When rhombohedral Cu2 Rh7 Sr3 [R-3m, #166] (at p = 5 GPa) is calculated with hybrid DFT (HSE06), the volume is 17 Å³/atom.
When unstrained Bi2Se3 (trigonal, R-3m) is measured, the electron mass is 0.15 m_e (density-of-states). When guanajuatite (bismuth triselenide) (+0.75% uniaxial deformation along [010]) is calculated with DFT (PBEsol), the electron effective mass is 0.19 m_e.
Experimentally, PbTe (Fm-3m) has a density of 8.16 g/cm³ (given as specific gravity). We ran DFT (r2SCAN) on B2 lead(II) telluride and found that its lattice constant a is 3.988 Å, its density is 8.765 g/cm³ and its mean distance to the nearest neighbour is 3.454 Å.
When ScIn3AlN5 [Imm2] (+1% biaxial strain in the (001) plane) is calculated with DFT (PBEsol), the energy relative to the unstrained cell is 1.130 meV/atom and the mean in-plane stress, positive in tension is 1.265 GPa.
When unstrained Mg2PN3 (Cmc21) is measured, the band gap is 5.3 eV (powder, N K-edge X-ray emission and absorption spectroscopy). We ran DFT (PBEsol) on wurtzite-derived Mg2PN3 (-2.4% uniaxial deformation along [010]) and found that its calculated band gap is 3.7 eV.
We ran hybrid DFT (HSE06) on tetragonal Co1 Fe4 Ni1 Pd2 [I4/mmm, #139] and found that its density of states within about 0.2 eV of the Fermi level is 0.349 states/eV per atom, its spin polarisation near the Fermi level is -46.50 % and its largest spin moment on one atom is 3.270 μB.
We ran DFT (r2SCAN) on tetragonal Ag1 Au4 Sc5 [P4/mmm, #123] and found that its formation energy is -0.8 eV/atom.
We ran optB88-vdW on rhombohedral Ba1 Cl1 P1 Pb1 [R3m, #160] and found that its lowest optical phonon at the zone centre (negative if imaginary) is 62.11 cm⁻¹.
As measured, unstrained C18H10Cl2O2S2 (P-1) has an optical gap of 2.08 eV (295 K, optical spectroscopy). We ran rVV10 on triclinic C18H10Cl2O2S2 [P-1, #2] (under uniaxial strain of -3.6% in the [100] direction, other dimensions fixed) and found that its calculated smallest direct gap is 1.191 eV.
When tetragonal Co1 Zn5 Zr1 [P4/mmm, #123] is calculated with DFT (r2SCAN), the density of states within about 0.2 eV of the Fermi level is 0.598 states/eV per atom.
We ran PET-MAD-S 1.6 (machine-learned potential) on CuTaF6 [P42/mcm] and found that its formation energy is -2.9 eV/atom.
When triclinic O11 Sc4 Ta2 [P-1, #2] is calculated with vdW-DF-cx, the calculated band gap is 3.6 eV.
Measurements on unstrained AgInS2 (chalcopyrite, I-42d) find a band gap of 1.9 eV (298 K, low-temperature form). We ran DFT (r2SCAN) on chalcopyrite AIS [I-42d, #122] (+0.75% (001) biaxial strain) and found that its calculated smallest direct gap is 0.804 eV.
When NbW7 [P4/mmm] (at 16 GPa) is calculated with PBEsol+DMFT, the largest lasting moment of a d shell in the paramagnet is 0.000 μB, the largest instantaneous moment of a d shell is 1.689 μB and the mass enhancement of the quasiparticles is 1.009.
When orthorhombic Au1 Ta4 [Fmmm, #69] (-0.8% (001) biaxial strain) is calculated with optB88-vdW, the density of states within about 0.2 eV of the Fermi level is 0.989 states/eV per atom.
We ran DFT (r2SCAN) on Y4PdAu2Zn [R-3m] (on the lattice of Y4PdCu2Zn) and found that its elastic constant C33 is 169.0 GPa, its elastic constant C44 is 37.24 GPa, its Poisson's ratio (Hill average) is 0.340, its longitudinal speed of sound in a polycrystal is 4.249 km/s, its transverse speed of sound in a polycrystal is 2.095 km/s and its elastic Debye temperature is 252.2 K.
We ran rVV10 on alpha-CF4 [C2/c] (remark: doubtful) and found that its hole mass (harmonic mean over directions) is 7.864 m_e.
When tetragonal Cr4 Ga1 Zn1 [P4/nmm, #129] is calculated with PBEsol+DMFT (remark: not the ground state), the largest lasting moment of a d shell in the paramagnet is 0.784 μB, the largest instantaneous moment of a d shell is 2.258 μB and the mass enhancement of the quasiparticles is 1.607.
We ran DFT (r2SCAN) on Ru2NiRhAl2 [P4mm] (at 5 GPa) and found that its density of states within about 0.4 eV of the Fermi level is 0.804 states/eV per atom.
We ran rVV10 on LaAg2BiO2Se2 [P4mm] (remark: doubtful: it includes the strain energy of another functional's geometry) and found that its formation energy is -1.4 eV/atom.
When orthorhombic C2 Cl4 N3 P1 [Cmcm, #63] (at p = 6 GPa) is calculated with rVV10 (remark: without LO-TO splitting), the highest zone-center phonon is 1512 cm-1.
When rhombohedral Cl2 Ge1 Sc2 [R-3m, #166] is calculated with vdW-DF3-opt2, the volume is 22 Å³/atom.
We ran DD-r2SCANH on monoclinic C3HClO3 [P2_1/c, #14] and found that its calculated band gap is 8.1 eV.
Experimentally, AuSn (hexagonal, P63/mmc) has a formation enthalpy of -30.5 kJ/mol (298 K). We ran DFT (PBEsol) on AuSn [P6/mmm] and found that its formation energy is 0.0 eV/atom.
We ran rev-vdW-DF2 on rhombohedral C1 S14 [R-3m, #166] (at p = 1.5 GPa) and found that its hole mass (harmonic mean over directions) is 3.063 m_e.
We ran DFT (PBEsol) on orthorhombic ordered Ga0.5Al0.5Bi [Ama2, #40] and found that its reflectance at 589 nm is 40.22 %, its refractive index at 589 nm is 3.567, its extinction coefficient at 589 nm is 1.734, its refractive index at 193 nm is 0.678 and its extinction coefficient at 193 nm is 1.996.
We ran DFT (r2SCAN) on trigonal Cr2 N2 Ti3 V1 [P-3m1, #164] (remark: doubtful) and found that its magnetic moment is 0.6 μB/atom.
We ran vdW-DF2 on Hf2MnIn [P4/mmm] (remark: without LO-TO splitting) and found that its highest zone-center phonon is 186 cm-1.
We ran DFT (r2SCAN) on orthorhombic In5 Lu3 [Cmmm, #65] (in the unit cell of Sc3In5) and found that its density of states within about 0.2 eV of the Fermi level is 0.412 states/eV per atom, its shear modulus (Hill average) is 44.52 GPa, its Young's modulus (Hill average) is 114.2 GPa, its Poisson's ratio (Hill average) is 0.283, its longitudinal speed of sound in a polycrystal is 3.809 km/s and its transverse speed of sound in a polycrystal is 2.096 km/s.
When cubic Ge1 Ru3 [Fm-3m, #225] is calculated with DFT (LDA), the magnetic moment is 0.3 μB/atom.
When CsHg [P-1] is calculated with hybrid DFT (HSE06), the volume is 53 Å³/atom.
When NiPbH6 [R-3m] (-1.2% biaxial strain in the (10-10) plane) is calculated with DFT (r2SCAN), the energy relative to the unstrained cell is 0.911 meV/atom and the mean in-plane stress, positive in tension is -1.151 GPa.